Computed values

Cu2AlGaO4 (space group P-3m1), Na on the Cu site (NaCu), substituted fraction x = 1/8 by HSE06 => calculated width of the largest electronic gap close to EF 2.637 eV, calculated E_LUMO − E_HOMO 2.637 eV [lab value: undoped CuAl0.5Ga0.5O2 (alloy, R-3m): band gap = 2.84 eV (optical absorption)]